Computed values

r²SCAN gives the (0 0 1) surface plane of tetragonal BaPt3Al4 in P4/mmm, No. 123 (different surface termination) a surface energy per unit area of 0.96 J/m^2.

r²SCAN predicts that LaTcSi in P4/nmm (rich: Si) has a surface energy of the most stable face and termination under the most Si-rich conditions of 0.41 J/m^2 and an electron work function of the most easily formed surface with its most stable termination in the silicon-rich limit of 2.00 eV.

Our DFT code (PBEsol) predicts that Si: the Si(001) surface with 1 Ge and 3 H added, structure 56fc4d has a relative energy (starting structure = 0) of -0.37 eV.

r²SCAN+D4 predicts that LuOI in P4/nmm has an E_f of -2.95 eV per atom.

VASP (HSE06 on PBE+U geometries) predicts that Sb in GaN has a defect level (VBM = 0) of 1.189 eV, a classical barrier for hole capture of 0.581 eV, a log10 of the hole-capture rate coefficient of -12.3 cm³/s and a PL energy of 1.78 eV.

As measured, HoCuSi (P63/mmc) has a volume of 18.17 Å³/atom (diffraction). r²SCAN predicts that HoCuSi in P63/mmc has a volume of 18.2 Å3/atom.

Experiment gives Li2MgGeO4 (Pmn21) a band gap of 5.47 eV (orthorhombic Pmn2_1, powder, 300 K, diffuse reflectance spectroscopy). r²SCAN gives Li2MgGeO4 in Pmn21 a theoretical minimum direct band gap of 4.76 eV.

r²SCAN+rVV10 predicts that tetragonal BeNH in P4/nmm, No. 129 has an E_f of -0.90 eV per atom.

r²SCAN predicts that cubic MgNi6Sb in Fm-3m, No. 225 has a volume of 12.1 Å3/atom.

r²SCAN+rVV10 gives orthorhombic BaCaSi in Pnma, No. 62 a volume of 32.6 Å3/atom.

r²SCAN gives RaPtP in P213 a volumetric mass density of 10.11 g/cm3, a formation energy with respect to competing phases of 22 meV/atom, a cohesive energy of the solid of 4.62 eV per atom and a total density of states (TDOS) at EF of 0.31 per eV per atom.

HSE gives orthorhombic Rb2BiF5 in Cmcm, No. 63 a theoretical minimum direct band gap of 6.64 eV.

LDA predicts that tetragonal VCr4Ge3 in I4/mcm, No. 140 has a theoretical VBM–CBM gap of 0.00 eV.

r²SCAN+rVV10 predicts that monoclinic KGdBr4 in P2/m, No. 10 has an E_f of -2.03 eV per atom.

r²SCAN predicts that rhombohedral CsNbF6 in R-3, No. 148 has a self-trapping energy EST of a hole of 2.14 eV and a depth of the hole polaron level of 4.91 eV.

Our DFT code (PBEsol) gives ZrO2: monoclinic ZrO2 with 1 C, 1 N and 1 H added, and 1 O removed, structure fb5844 a relative energy (starting structure = 0) of -2.78 eV.